Simulation summary

rev-vdW-DF2 gives PbMgS2 (Cm, #8) a heat of formation of -0.90 eV per atom.
PBEsol gives FePt2Ni3 (P4/mmm) an a of 2.635 Å, a c-axis length of 10.58 Å, a crystallographic density Dx of 14.06 g/cm3, an average nearest-neighbor distance of 2.534 Å, a shortest bond length from Pt to its first coordination sphere of 2.601 Å and a largest Pt–ligand distance in the first coordination shell of 2.635 Å.
AM05 predicts that orthorhombic lutetium chromite (remark: not the ground state) has a net spin moment of 0.60 Bohr magnetons per atom.
PBE predicts that LiNbO3-type MgTiO3 (R3c) (remark: doubtful: it includes the strain energy of another functional's geometry) has a heat of formation of -2.91 eV per atom. As measured, MgTiO3 (R-3) has a formation enthalpy of -1573.6 kJ/mol.
PBE gives IrCoSi4 (R-3m) (at 2 GPa) a calculated Eg of 0.00 eV.
PBEsol predicts that tetragonal barium titanium oxide (P4mm, #99) (+2% biaxial strain in the (110) plane) has an a of 3.990 Å, a c-axis length of 4.129 Å, a crystallographic density Dx of 5.895 g/cm3, an average nearest-neighbor distance of 2.089 Å, a shortest bond length from Ba to its first coordination sphere of 2.784 Å and a largest Ba–ligand distance in the first coordination shell of 2.942 Å. When unstrained BaTiO3 (P4mm) is measured, a = 3.99, c = 4.023 Å (298 K, diffraction) and the density is 5.9 g/cm³ (single crystal, given as specific gravity).
AM05 gives Hf2TiVN4 (P4mm) (at 4 GPa) an average DOS within approximately ±0.2 eV of the Fermi level of 0.492 states/eV per atom.
PBE gives BiCl3 (bismuth trichloride) (Pm-3m, #221) (+2% biaxial strain in the (001) plane) a calculated minimum direct band gap of 1.290 eV.
PET-OMat-S+D3(BJ) (machine-learned potential) predicts that BaCaZr2O6 (P4/mmm, #123) has a cell volume per atom of 14.4 Å3/atom.
PBE gives Mg12NdFe12Ag4 (R3m, #160) a heat of formation of 0.20 eV per atom.
LDA predicts that sinoite (disilicon dinitride oxide) (at 4 GPa) has a cell volume per atom of 11.1 Å3/atom. Measurements on Si2N2O (Cmc21) at ambient pressure find a volume of 11.81 Å³/atom (diffraction).
MACE-MPA-0+D3(BJ) (machine-learned potential) predicts that ZrTiO4 (zirconium titanate) (I-4m2, #119) has a heat of formation of -3.34 eV per atom. In experiments on ZrTiO4 (Pbcn), the formation enthalpy is -2024.1 kJ/mol (298 K).